First-principles data

GaAl3N4 [Cm], -1% biaxial strain in the (001) plane by PBE+D3 => computed band gap 3.67 eV; vs experiment: Al0.75Ga0.25N (alloy, wurtzite, P63mc): band gap = 5.25 eV (film, 300 K, deep-UV photoluminescence)
MgHgS2 [R3m] by GW (G₀W₀@PBE) => computed band gap 1.50 eV
BiHg$_2$I [P3m1] by DFT (PBEsol) => computed band gap 0.00 eV
HfSnO4 [Cmmm], +0.5% biaxial strain in the (001) plane by r2SCAN meta-GGA => computed band gap 2.99 eV
ZnCd$_2$PbSe$_4$ [P3m1], P = 6 GPa by revPBE+D3 => computed band gap 1.12 eV
AlP (aluminum monophosphide) [R$\bar{3}$m], using the GaP cell parameters by RPBE+D3 => computed band gap 0.65 eV; vs experiment: unstrained AlP (F-43m): band gap = 2.45 eV (300 K, indirect absorption edge)
titanium(IV) oxide-II by DFT (PBE) => computed band gap 2.58 eV; vs experiment: TiO2 (Pbcn): band gap = 3.18 eV (powder, nanostructure, valence-loss EELS and UV-VIS diffuse reflectance)
CuAlC2O6 [R-3], +1.5% biaxial strain in the (0001) plane, other dimensions held by DFT (PBEsol) => computed band gap 1.48 eV
NaFeN [P63mc] by r2SCAN meta-GGA => computed band gap 0.53 eV
4H-carborundum, +1.5% (0001) biaxial strain, out-of-plane dimension fixed by HSE06@PBE => computed band gap 3.15 eV; vs experiment: unstrained SiC (4H, P63mc): band gap = 3.3 eV
NiO, sheet, -1.5% biaxial strain in its plane by DFT (PBE) => computed band gap 0.00 eV
Ba2SeI2 [Ibam] by DFT (PBE) => computed band gap 2.60 eV
AuLaSb$_2$ [P4/nmm] by SCAN => computed band gap 0.00 eV; vs experiment: band gap = 0 eV (a metal, no gap)
Al$_3$GaP$_2$As$_2$ [Pm] by GW (G₀W₀@PBE) => computed band gap 2.04 eV
MgCdSSe [P3m1], +1.2% biaxial strain in the (10-10) plane by WC => computed band gap 1.12 eV
Cs$_2$TiCl$_6$ (cesium titanium(IV) chloride) [Fm$\bar{3}$m], P = 4.5 GPa by PBE0 => computed band gap 4.23 eV; vs experiment: Cs2TiCl6 (Fm-3m): optical gap = 2.54 eV (film, optical absorption onset)
α-quartz SiO2 [P3121], +2% biaxial strain in the (0001) plane, other dimensions held by DFT (PBE) => computed band gap 5.54 eV; vs experiment: unstrained SiO2 (P3121): band gap = 8.6 eV (XPS valence edge plus core-level electron energy loss onset)
Ti$_5$SiN$_8$ [I$\bar{4}$], +2% uniaxial strain parallel to [100] by HSEsol => computed band gap 2.08 eV
Ga$_4$Se$_3$S [P3m1] by HSE06 hybrid DFT => computed band gap 1.68 eV
NbZrSi$_2$ [Immm] by DFT (PBEsol) => computed band gap 0.00 eV
Ga3AlAs4 [P3m1] by DFT (PBEsol) => computed band gap 0.58 eV; vs experiment: Ga0.75Al0.25As (alloy, F-43m): band gap = 1.81 eV (film, 300 K, direct, reflectivity)
NiSi [Pmmn], +2.4% uniaxial strain along [010] by PW91 => computed band gap 0.00 eV; vs experiment: unstrained NiSi (Pnma): band gap = 0 eV (metallic, no gap)
Tl$_6$SiGeF$_{14}$ [Cmmm], biaxial ε$_∥$ = +2.4%, (100) plane by DFT (PBEsol) => computed band gap 3.34 eV
Al$_2$PAs [R3m], biaxial ε$_∥$ = +2%, (0001) plane by DFT (PBE) => computed band gap 1.46 eV
NiCoGeSi [Pmn2$_1$] by WC => computed band gap 0.00 eV
MgO (magnesium monoxide), P = 10 GPa by r2SCAN meta-GGA => computed band gap 6.25 eV; vs experiment: MgO (Fm-3m) at ambient pressure: band gap = 7.8 eV (direct)
W$_2$VTi [P2/m] by DFT (PBE) => computed band gap 0.00 eV
MoW$_3$S$_8$ [P$\bar{6}$m2], +1% uniaxial strain parallel to [1$\bar{1}$00] by HSE06 hybrid DFT => computed band gap 1.37 eV; vs experiment: Mo0.25W0.75S2 (alloy, P63/mmc): band gap = 2.27 eV (1 layer, 300 K, scanning tunnelling spectroscopy)
Ga$_4$PAsSb$_2$ [P1], ordered Cm structure with 46% unlike-atom pairs by HSE06 hybrid DFT => computed band gap 0.00 eV
YGaN2 [P4/mmm], at 3 GPa by rSCAN => computed band gap 0.00 eV
Sc$_3$BSn [Pm$\bar{3}$m], -1% uniaxial strain parallel to [111] by HSE06 hybrid DFT => computed band gap 0.00 eV
Mo$_2$TaN$_3$ [C2/m], P = 7.5 GPa by DFT (PBEsol) => computed band gap 0.00 eV